Computed values

We ran r2SCAN meta-GGA on PdNi4Cu2 [Cm] and found that its volume is 11.5 Å³/atom.
When Al5AsP3Sb [Cm] is calculated with r2SCAN meta-GGA, the volume is 22.5 Å³/atom.
When Ba4SrCaN2Bi2 [Cmmm] is calculated with SevenNet-0 (machine-learned potential), the volume is 32.8 Å³/atom.
When Ti2SrBaO6 [P4mm] is calculated with DFT (PBEsol), the volume is 12.2 Å³/atom.
When A15 PbNb3 is calculated with r2SCAN meta-GGA, the volume is 19.2 Å³/atom. When PbNb3 (Pm-3n) is measured, the volume is 18.30 Å³/atom (diffraction).
When SrWO4 [I41/amd] is calculated with DFT (PBEsol), the volume is 16.7 Å³/atom.
When FeCo7 [P-6m2] is calculated with PET-OMat-S (machine-learned potential), the volume is 10.8 Å³/atom.
When InAl3O4 [Amm2] is calculated with HSE06 hybrid DFT, the volume is 14.0 Å³/atom.
When Ni5Pt3 [P4/mmm] is calculated with MEAM (force field), the volume is 12.6 Å³/atom.
When TaNb3W4 [I4mm] is calculated with r2SCAN meta-GGA, the volume is 16.9 Å³/atom.
We ran DFT (PBEsol) on ZrHf2C2N [P3m1] and found that its volume is 12.1 Å³/atom.
When LuLiS2 [R-3m] is calculated with DFT (PBEsol), the volume is 18.7 Å³/atom.